PBE0@PBE predicts that B₇InN₈ (space group Amm2, No. 38) (at 1 GPa) has a calculated Eg (direct) of 3.129 eV.

optB88-vdW predicts that HfO₆Sc₂Sr (space group Imm2, No. 44) has a calculated Eg (direct) of 3.928 eV.

HSE06@PBE gives ordered Cd₀.₅Zn₀.₅Te (space group R3m, No. 160) (-1.2% biaxial strain in the (0001) plane) a calculated Eg (direct) of 1.345 eV.

HSE06@PBE gives FInO (space group Fddd, No. 70) (+1.5% biaxial strain in the (010) plane, other dimensions held) a calculated Eg (direct) of 2.615 eV.

r²SCAN+D3(BJ) predicts that SSe₅TiZr₂ (space group Cm, No. 8) (at 1 GPa) has a calculated Eg (direct) of 0.423 eV.

PBE0@PBE gives OII-HfO₂ (at 3 GPa) a calculated Eg (direct) of 5.838 eV. As measured, HfO2 (monoclinic, P21/c) at ambient pressure has a smallest direct gap of 5.61 eV (powder, 300 K, diffuse reflectance).

rSCAN gives cubic CaO₃Ti a calculated Eg (direct) of 2.939 eV. Experiment gives CaO3Ti (orthorhombic perovskite, Pnma) a smallest direct gap of 3.5 eV (Gamma-Gamma, approximate).

DFT-PBEsol predicts that GaInO₆Y₂ (space group R3, No. 146) (+4.5% shear strain between [1-100] and [0001]) has a calculated Eg (direct) of 2.926 eV.

B3LYP gives GePt₂SiTi₂ (space group P4̄m2, No. 115) a calculated Eg (direct) of 2.079 eV.

PBE0@PBE gives BrClLiNa (space group R3m, No. 160) a calculated Eg (direct) of 6.383 eV.

HSE06@PBE predicts that Al₃As₃GaSb (space group Cm, No. 8) (+4.5% shear strain between [001] and [010]) has a calculated Eg (direct) of 1.638 eV.

HSE06@PBE predicts that AgYS2 (space group R-3m) has a calculated Eg (direct) of 3.356 eV.

DFT (LDA) gives InSbSe₂Te (space group R3m, No. 160) (on the lattice of BiSbSe2Te) a calculated Eg (direct) of 0.938 eV.

DFT-HSE06 predicts that a 2D form of CdCl₂ has a calculated Eg (direct) of 5.049 eV.

DFT-PBEsol gives wurtzite AlAs a calculated Eg (direct) of 1.699 eV. In experiments on AlAs (zincblende, F-43m), the smallest direct gap is 2.95 eV (300 K).

optB88-vdW gives hexagonal Na₃Sb a calculated Eg (direct) of 0.484 eV. Experiment gives Na3Sb (P63/mmc) a band gap of 1.1 eV (hexagonal, n-type photocathode).

PBE+D3 gives ordered CdSe₀.₅Te₀.₅ (space group P3m1, No. 156) (+0.8% biaxial strain in the (0001) plane) a calculated Eg (direct) of 0.217 eV.

DFT-PBE predicts that ordered In₀.₄Ga₀.₆P (space group C2, No. 5) (on the lattice of In2Ga3As5) has a calculated Eg (direct) of 0.206 eV. As measured, In0.4Ga0.6P (alloy, F-43m) has an optical gap of 1.85 eV (continuous film 3-3.5 nm thick on GaP(111), made by In ion implantation and annealing, optical absorption edge extrapolation).

PBE0 gives cubic SnTe (at 1.5 GPa) (remark: doubtful: the cells may be in different spin or electronic states, so their differences needn't come from the stated change) a calculated Eg (direct) of 0.573 eV. In the lab, SnTe (rock salt, Fm-3m) at ambient pressure shows a band gap of 0.18 eV.

GLLB-SC gives Ti2CO2 (space group I-4m2) (at 12 GPa) a calculated Eg (direct) of 1.566 eV.

DFT-PBE gives rock-salt BaTe a calculated Eg (direct) of 1.900 eV.

DFT-r2SCAN gives ordered CdS₀.₆Te₀.₄ (space group R3m, No. 160) a calculated Eg (direct) of 0.376 eV.

PBE0@PBE gives AlCl₆Cs₂Na (space group Fm3̄m, No. 225) a calculated Eg (direct) of 6.344 eV.

DFT-r2SCAN gives Al₂B₃N₃P₂ (space group Cm, No. 8) (at 5 GPa) a calculated Eg (direct) of 1.811 eV.